Calculated properties

palmierite-type strontium orthovanadate by DFT-PBEsol => volume 14 Å³ per atom [measured: volume = 14.10 Å³/atom (diffraction)]
CuInSn6 (R-3), -1.2% uniaxial strain along [1-100] by r²SCAN+SOC => density of states within about 0.2 eV of the Fermi level 0.476 states/eV per atom
Ca3OSi (No. 74), +2% axial strain along [100] at fixed cross-section by MS-B86bl => energy relative to the unstrained cell 3.236 meV/atom, uniaxial stress, positive in tension 2.400 GPa
Zn2SnSe4 (I-4) by DFT-HSE06 => theoretical band gap 1.8 eV
BN (boron nitride) (No. 42), strained +1.5% in shear between [100] and [010] by HSE06+BSE (remark: doubtful: the k-points may have missed a band edge, or a crossing of bands) => binding energy of the lowest direct exciton 0.733 eV [measured: unstrained BN (hexagonal, P63/mmc): exciton binding energy = 130 meV]
MgCd2Hg2Te5 (I-4m2) by DFT-PBEsol => volume 34 Å³ per atom
Co4PdCu (P-6), +1.6% uniaxial strain along [11-20], other dimensions held by TM => net moment 1.2 μB per atom
Al8CoNi4Pt (No. 10) by DFT-r2SCAN => volume 13 Å³ per atom
WRuCu (I4mm), +2% biaxial strain in the (110) plane, other dimensions held by DFT-r2SCAN => density of states within about 0.2 eV of the Fermi level 0.974 states/eV per atom, mean Fermi velocity 2.042 10⁵ m/s, mean in-plane stress, positive in tension 11.02 GPa
Al6Cu3Pt (No. 156) by PET-OMat-S (machine-learned potential) => energy of formation -0.4 eV per atom
BaC4Co4Sr (No. 97) by r²SCAN+rVV10 => volume 16 Å³ per atom
Bi2GaHf4Zr2 (No. 38) by DFT-r2SCAN => volume 22 Å³ per atom
HfScZn4 (P63mc) by DFT-HSE06 => energy of formation -0.2 eV per atom
Co2Pd2Pt (No. 107), using the Co2Pd2Ni cell parameters by DFT-HSE06 => theoretical band gap 0.0 eV
D022 VPt3 (I4/mmm) by MS-PBEl => net moment 0.2 μB per atom [measured: saturation moment per atom = 0.025 μB (4.2 K, high-field magnetization to 150 kOe)]
CaO2Zn (No. 59), -1.2% equibiaxial strain in (001) by DFT-PBEsol => mean electron mass 0.31 electron masses